Simulation summary

DFT-r2SCAN run on monoclinic Ti4VCrN6 (C2/m) finished: lattice constant a = 15.35 Å, lattice constant b = 2.979 Å, lattice constant c = 5.203 Å
DFT-r2SCAN run on tetragonal Zr4AuGa (P4/mcc) finished: lattice constant a = 6.786 Å, lattice constant c = 5.413 Å
DFT-r2SCAN run on orthorhombic Ag2GeSbS4 (Pmn21), point defect N_S (site 2 of 3), sublattice concentration 1/16 finished: lattice constant a = 9.653 Å, lattice constant b = 6.248 Å, lattice constant c = 5.971 Å, mean distance from the doped site to its 4 nearest neighbours = 2.115 Å, change in volume per atom = -0.261 %
DFT-r2SCAN run on Sr2RuGa (R3m) finished: lattice constant a = 4.276 Å, lattice constant c = 25.03 Å
DFT-r2SCAN run on Sr2Cu3O5 (Cmmm), Ag substituting for Sr, 1 in 8 finished: lattice constant a = 3.889 Å, lattice constant b = 19.25 Å, lattice constant c = 3.486 Å, mean distance from the doped site to its 8 nearest neighbours = 2.679 Å, change in volume per atom = -0.760 %
DFT-r2SCAN run on monoclinic Sr2InSbO6 (C2/m), point defect P_O (3-fold site), sublattice concentration 1/18 finished: lattice constant a = 10.15 Å, lattice constant b = 5.767 Å, lattice constant c = 5.848 Å, mean distance from the doped site to its 2 nearest neighbours = 2.417 Å, change in volume per atom = 5.228 %
DFT-r2SCAN run on hexagonal Sc3Zr (P63/mmc) finished: lattice constant a = 6.606 Å, lattice constant c = 5.144 Å, density = 3.862 g/cm³, mean distance to the nearest neighbour = 3.185 Å, shortest distance between two atoms = 3.185 Å
DFT-r2SCAN run on tetragonal Y4FeZn3 (P4/mmm), point defect Mg_Zn (14-fold site), sublattice concentration 1/12 finished: lattice constant a = 3.561 Å, lattice constant c = 14.25 Å, mean distance from the doped site to its 14 nearest neighbours = 3.331 Å, change in volume per atom = 1.179 %
DFT-r2SCAN run on rhombohedral Ba4N2FBr (R-3m) finished: lattice constant a = 4.067 Å, lattice constant c = 43.59 Å
DFT-r2SCAN run on orthorhombic La2Cu2O5 (Pbam) finished: lattice constant a = 5.436 Å, lattice constant b = 10.50 Å, lattice constant c = 3.897 Å [experiment: a = 5.535, b = 10.449, c = 3.873 Å (10 K, diffraction, on the paper's own axes)]
DFT-r2SCAN run on trigonal CaAu2AgZn2 (P-3m1) finished: lattice constant a = 4.468 Å, lattice constant c = 6.638 Å
DFT-r2SCAN run on tetragonal Nb2Ge (I4/mcm) finished: lattice constant a = 6.191 Å, lattice constant c = 5.332 Å